delta-TiH<sub>2</sub> (space group Fm-3m, #225), at 9 GPa / DFT (LDA) / mean atomic volume 6 A^3/atom [measured: TiH2 (Fm-3m) at ambient pressure: volume 7.42 Å³/atom (diffraction)]